Hg6S5Se (space group R3m)
functional: PET-OMAD-S (machine-learned potential)
formation enthalpy: -0.2 eV atom⁻¹

AgPd₂Zr (space group I4/mmm)
functional: hybrid DFT (HSE06)
formation enthalpy: -0.7 eV atom⁻¹

ZnCa₃O₄ (space group Cmmm)
functional: optB88-vdW
formation enthalpy: -3.0 eV atom⁻¹

Y₂Ba₂O₅ (space group C2/m)
functional: optB86b-vdW
remark: doubtful: it includes the strain energy of another functional's geometry
formation enthalpy: -3.4 eV atom⁻¹

AcCsTeSe (space group R3m)
functional: DFT (PBEsol)
formation enthalpy: -1.6 eV atom⁻¹

NbV₃N₄ (space group Pmm2)
functional: DFT (PBEsol)
formation enthalpy: -1.3 eV atom⁻¹

AlPS₂Se₂ (space group P1)
functional: PET-MAD-S 1.6 (machine-learned potential)
formation enthalpy: -0.6 eV atom⁻¹

CuHSe (space group P-1)
functional: rVV10
formation enthalpy: 0.0 eV atom⁻¹

Au2HgSiS4 (space group I-42m)
functional: DFT (PBEsol)
formation enthalpy: -0.2 eV atom⁻¹

PtHfSSe₃ (space group P3m1)
functional: MS1
remark: doubtful: it includes the strain energy of another functional's geometry
formation enthalpy: -0.9 eV atom⁻¹

Fe₇MnN₂ (space group I4/mmm)
functional: MS0
remark: not the ground state; doubtful: it includes the strain energy of another functional's geometry
formation enthalpy: 0.0 eV atom⁻¹

Al₂Ga₂BP₅ (space group R3m)
functional: mBEEF
remark: doubtful: it includes the strain energy of another functional's geometry
formation enthalpy: -0.4 eV atom⁻¹

SnZnGa₂N₄ (space group Pm)
functional: DFT (PBEsol)
formation enthalpy: -0.3 eV atom⁻¹

TlTi₂ (space group I4/mmm)
functional: DFT (PBEsol)
formation enthalpy: -0.1 eV atom⁻¹

NaZrPO5 (space group C2/c)
functional: DFT-LDA
remark: doubtful: it includes the strain energy of another functional's geometry
formation enthalpy: -3.1 eV atom⁻¹

L21 AlNi₂Mn
functional: RPA@PBEsol
remark: doubtful: it includes the strain energy of another functional's geometry
formation enthalpy: -0.4 eV atom⁻¹
lab value: AlNi2Mn (alloy, Pm-3m): formation enthalpy -128 kJ/mol (high-temperature direct reaction calorimetry)

Cs2Sr2PBi (space group P4mm)
functional: WC
remark: doubtful: it includes the strain energy of another functional's geometry
formation enthalpy: -0.7 eV atom⁻¹

ordered Hf₀.₅Ti₀.₅O₂ (space group I4₁md)
functional: DFT-LDA
remark: doubtful: it includes the strain energy of another functional's geometry
formation enthalpy: -3.6 eV atom⁻¹
lab value: HfTiO4 (orthorhombic alpha-PbO2 type, disordered, Pbcn): formation enthalpy -2034 kJ/mol (powder, 298 K, oxide-melt solution calorimetry with tabulated oxide enthalpies)

LaYCu2 (space group Amm2)
functional: DFT (r2SCAN)
formation enthalpy: -0.2 eV atom⁻¹

ordered AlSn₀.₅Ge₀.₅Se₁.₅S₀.₅ (space group Cm)
functional: DFT-LDA
formation enthalpy: -0.6 eV atom⁻¹

In₂SSe₂ (space group R-3m)
functional: DFT-LDA
formation enthalpy: -0.5 eV atom⁻¹

Au₂Sr₂AsPO₈ (space group Amm2)
functional: r2SCAN+D3(BJ)
formation enthalpy: -1.9 eV atom⁻¹

SnPd₂Au (space group I-4m2)
functional: PET-OMat-S (machine-learned potential)
formation enthalpy: -0.4 eV atom⁻¹

FeGe₃Se₂Te₂ (space group Cm)
functional: hybrid DFT (HSE06)
remark: not the ground state; doubtful: it relaxed to a cell whose proportions differ from the given one's by over 8%
formation enthalpy: -0.2 eV atom⁻¹

Sn₃SSe₅ (space group P3m1)
functional: rev-vdW-DF2
remark: doubtful: it includes the strain energy of another functional's geometry
formation enthalpy: -0.3 eV atom⁻¹

TiSi₃C₄ (space group Cm)
functional: DFT (r2SCAN)
formation enthalpy: -0.3 eV atom⁻¹

AlSc₅N₆ (space group Cmmm)
functional: DFT (r2SCAN)
formation enthalpy: -2.0 eV atom⁻¹

PdPtMn₂ (space group P4/mmm)
functional: SevenNet-0 (machine-learned potential)
remark: not the ground state
formation enthalpy: -0.3 eV atom⁻¹

Cd4Te3Se (space group Amm2)
functional: DFT (r2SCAN)
formation enthalpy: -0.6 eV atom⁻¹

CoCs₂F₆ (space group Fm-3m)
functional: WC
remark: doubtful: it includes the strain energy of another functional's geometry
formation enthalpy: -2.4 eV atom⁻¹

IrRuCo₂Sc₂ (space group C2/m)
functional: hybrid DFT (HSE06)
formation enthalpy: -0.6 eV atom⁻¹

Ga₂CoY (space group Cmcm)
functional: DFT (PBEsol)
formation enthalpy: -0.6 eV atom⁻¹